DFT results

Q: What does PBEsol give for TaMoC2 in P2?
A: The mean atomic volume is 10.7 Å³/atom.

Task: estimate the PBEsol result for a W-for-Ge substitution in pyrochlore indium germanate (sublattice concentration 1/8) (remark: doubtful).
Answer: energy of substitution 0.35 eV

Task: estimate the PBEsol result for K3BiO4 in P-1.
Answer: unit-cell parameter a 6.433 Å, b 6.580 Å, cell parameter along the c axis 7.687 Å, density ρ 4.298 g cm⁻³, mean nearest-neighbor separation 2.280 Å and minimum nearest-neighbour distance 2.020 Å
In the lab, it shows a = 6.432, b = 6.573, c = 7.624 Å (single crystal, single-crystal X-ray diffraction, on the paper's own axes).

Q: What does r2SCAN+rVV10 give for the (10-10) surface of C14 TiCr2 (d_slab = 4.2 Å)?
A: The surface energy is 3.33 J m⁻².